Benchmark for C14H14N4 (P-1)

Volume. Experiment gives 9.45 Å³/atom (110 K, diffraction). Calculations give 8.99 Å³/atom with r²SCAN+rVV10.